Simulation summary

Q: What does DFT-PBEsol give for Zr4H5 in P-42m?
A: The density of electronic states g(E) within roughly 0.2 eV on either side of the Fermi level is 0.483 states/eV per atom.

Q: What does DFT-PBEsol give for CsHf2O6Sc in Amm2 (remark: doubtful: it includes the strain energy of another functional's geometry)?
A: The E_f is -3.08 eV/atom.

Q: What does HSE06@PBE give for As2S3 in P-1 (-2.25% uniaxial strain along [100])?
A: The calculated minimum direct band gap is 2.694 eV.
As measured, unstrained As2S3 (phase not stated) has a smallest direct gap of 2.8 eV (single crystal, absorption).

Task: estimate the DFT-PBEsol result for MgMnOSe in Pm.
Answer: magnetic moment per atom 0.00 μB/atom

Task: estimate the DFT-PBE result for MoS2Se2V in P3m1.
Answer: calculated band gap 0.00 eV

Q: What does DFT-PBE give for LaFeO3 in R3m?
A: The maximum site-projected spin moment is 3.617 Bohr magnetons.
As measured, LaFeO3 (orthorhombic perovskite, Pnma) has an ordered moment of 4.6 μB (for Fe).

Q: What does DFT-PBEsol give for collapsed tetragonal As2CaFe2?
A: The ρλ product along [001] is 13.54 10⁻¹⁶ Ω m².

Q: What does PBE+U give for Cd2VPO7 in P21?
A: The volume is 13.8 Å3/atom.

Q: What does DFT (LDA) give for CuMgO2 in P-6m2?
A: The density of electronic states g(E) within roughly 0.2 eV on either side of the Fermi level is 0.460 states/eV per atom and the average Fermi velocity is 2.900 10⁵ m/s.

Q: What does SCAN give for Ge2HfSi in P-4m2 (remark: doubtful: it includes the strain energy of another functional's geometry)?
A: The E_f is 0.38 eV/atom.

Task: estimate the AM05 result for GeO8Si2Zr in Cmm2.
Answer: E_f -2.43 eV/atom

Task: estimate the DFT-PBE result for NbO2 in Pbca.
Answer: volume 11.0 Å3/atom
Measurements on NbO2 (I41/a) find a volume of 11.69 Å³/atom (diffraction).

Task: estimate the PET-OMAD-S (machine-learned potential) result for Li2Mg3As2Te in P4/mmm (remark: without LO-TO splitting).
Answer: maximum zone-center phonon frequency (no LO-TO splitting) 381 1/cm

Q: What does DFT-PBE give for FeNNa in P63mc ((10-10)-plane biaxial strain: +0.5%)?
A: The calculated minimum direct band gap is 0.640 eV.

Task: estimate the DFT-PBE result for MnZn3 in P4/mmm.
Answer: density of electronic states g(E) within roughly 0.4 eV on either side of the Fermi level 0.429 states/eV per atom and maximum site-projected spin moment 2.791 Bohr magnetons
In the lab, MnZn3 (α) shows an ordered moment of 2.5 μB (for Mn, neutron diffraction).

Task: estimate the PET-OMat-S (machine-learned potential) result for ordered SnS0.5Se0.5 in R-3m.
Answer: elastic stiffness constant C44 39.47 GPa, isotropic Poisson ratio (VRH) 0.304, isotropic aggregate VP 3.841 km s⁻¹, S-wave velocity of the polycrystalline material 2.037 km s⁻¹ and Debye characteristic temperature from elastic data 227.7 K

Q: What does DFT-PBE give for Cl3K2Na in P-3m1 ((0001)-plane biaxial strain: -1.2%)?
A: The strain perpendicular to the (0001) plane is 1.032 %.

Task: estimate the DFT-PBEsol result for AgGaLu2 in P4/mmm (pressurized to 6 GPa).
Answer: a 3.334 Å, unit-cell edge length c 7.050 Å, crystallographic density Dx 11.18 g/cm3, mean NN distance 2.935 Å and ⟨dNN⟩ (Lu site, 14-fold coordination) 3.138 Å

Task: estimate the DFT (LDA) result for Co in Fm-3m.
Answer: magnetic moment per atom 1.60 μB/atom
In the lab, it shows a saturation moment per atom of 1.7 μB (close-packed cubic).

Q: What does MACE-MPA-0 (machine-learned potential) give for Ga2N5Sc2Y in R-3m?
A: The incompressibility is 182 GPa.

Q: What does DFT-PBE give for wurtzite FLi?
A: The lowest optical phonon frequency at Γ (imaginary shown as negative) is 143.5 1/cm.

Task: estimate the DFT-r2SCAN result for As4F6Ni3O6 in I-43m.
Answer: maximum site-projected spin moment 1.750 Bohr magnetons

Q: What does DFT-r2SCAN give for ordered W0.875Mo0.125 in P-4m2 (uniaxial strain ∥ [110]: -1.5%)?
A: The volume is 16.1 Å3/atom.

Q: What does DFT (LDA) give for As2Ga2Zn in Cmmm?
A: The volume is 18.0 Å3/atom.